Compound  Symmetry  Functional  Remark  Bulk modulus divided by modulus of rigidity  Longitudinal sound velocity v_L [km/s]  Shear wave velocity [km/s]  v_m [km/s]  Debye temperature [K]  κ_min [W m-1 K-1]  observed
Ga₃Ni₄Ti  #123  DFT (r2SCAN)  metallic, and in good metals electrons carry most of the heat  2.87  5.60  2.73  3.07  397  1.2  -
Ba2Cu2GaF12  P-1  DFT (r2SCAN)  -  2.23  4.51  2.39  2.67  337  0.93  -
Pd₅SbSe  #123  DFT (r2SCAN)  metallic, and in good metals electrons carry most of the heat  5.12  4.10  1.61  1.83  212  0.62  -
GaIn₉Sn₂  #47  DFT (r2SCAN)  metallic, and in good metals electrons carry most of the heat  7.63  2.68  0.90  1.02  103  0.28  -
PtSc₂Si₂  #12  DFT (r2SCAN)  metallic, and in good metals electrons carry most of the heat  2.07  5.70  3.09  3.45  397  0.99  -
PdPt₃Sb₈  #148  DFT (r2SCAN)  metallic, and in good metals electrons carry most of the heat  1.85  4.37  2.45  2.72  285  0.64  -
BNi₃  #63  DFT (r2SCAN)  metallic, and in good metals electrons carry most of the heat  3.42  6.29  2.89  3.25  463  1.5  -
BaF  R-3m  DFT (r2SCAN)  metallic, and in good metals electrons carry most of the heat  2.68  3.32  1.66  1.86  177  0.38  -
Ag₂LaMg₂Sn₂  #166  DFT (r2SCAN)  metallic, and in good metals electrons carry most of the heat  1.95  4.09  2.26  2.52  263  0.59  -
Hf₂Rh₃Sn₂  #160  DFT (r2SCAN)  metallic, and in good metals electrons carry most of the heat  2.82  4.63  2.27  2.55  288  0.73  -
NbCo2Zn  P4/mmm  DFT (r2SCAN)  metallic, and in good metals electrons carry most of the heat  2.14  5.59  3.00  3.35  422  1.2  -
AgCeSn  #186  DFT (r2SCAN)  metallic, and in good metals electrons carry most of the heat  1.66  3.93  2.27  2.52  254  0.54  -
Remeika phase Co₄La₃Sn₁₃  -  DFT (r2SCAN)  metallic, and in good metals electrons carry most of the heat  1.76  4.29  2.44  2.71  287  0.64  Debye temperature 220 K (polycrystal, calorimetric, T³ term of low-temperature specific heat)
Ba3ScZr2O9  P-3m1  DFT (r2SCAN)  metallic, and in good metals electrons carry most of the heat  1.73  6.69  3.82  4.25  515  1.3  -
Al₂Cu₃Mg₂  #166  DFT (r2SCAN)  metallic, and in good metals electrons carry most of the heat  1.77  5.76  3.27  3.63  433  1.1  -
B₂CaIrRu  #119  DFT (r2SCAN)  metallic, and in good metals electrons carry most of the heat  1.73  4.92  2.81  3.12  374  0.95  -
AlO₂SY  #99  DFT (r2SCAN)  -  1.76  7.42  4.22  4.69  572  1.5  -
BaRh4Bi12  Im-3  r2SCAN+rVV10  metallic, and in good metals electrons carry most of the heat  2.18  3.44  1.84  2.05  203  0.44  -
CrF₆Si  #2  r2SCAN+U  -  1.22  4.29  2.68  2.95  387  1.0  -
IrRh₈  #139  DFT (r2SCAN)  metallic, and in good metals electrons carry most of the heat  1.70  6.20  3.56  3.96  491  1.3  -
GaGeRu₂  #225  DFT (r2SCAN)  metallic, and in good metals electrons carry most of the heat  2.64  5.74  2.88  3.23  404  1.1  -
BiCa₂LaN  #123  r2SCAN+rVV10  metallic, and in good metals electrons carry most of the heat  1.53  4.53  2.68  2.97  305  0.65  -
AsSe₄Sn₅  #87  r2SCAN+rVV10  metallic, and in good metals electrons carry most of the heat  2.16  3.84  2.05  2.29  230  0.50  -
AsBiIn₂  #122  r2SCAN+rVV10  -  2.18  3.43  1.83  2.04  190  0.39  -